Calculated properties

Within RPBE, CuLi$_2$Ge in F-43m is found to have a density of electronic states g(E) within roughly 0.4 eV on either side of the Fermi level of 0.264 states/eV per atom.

Within AM05, Al$_4$Ba in I4/mmm is found to have a density of electronic states g(E) within roughly 0.4 eV on either side of the Fermi level of 0.290 states/eV per atom.

TaSiC$_2$ in I-42d was studied in DFT (PBEsol), where its density of electronic states g(E) within roughly 0.4 eV on either side of the Fermi level equals 0.465 states/eV per atom.

Within DFT (r2SCAN), Cr in Im-3m is found to have a volume of 11 Å³ per atom. Experiment gives Cr (Im-3m) a volume of 11.99 Å³/atom (diffraction).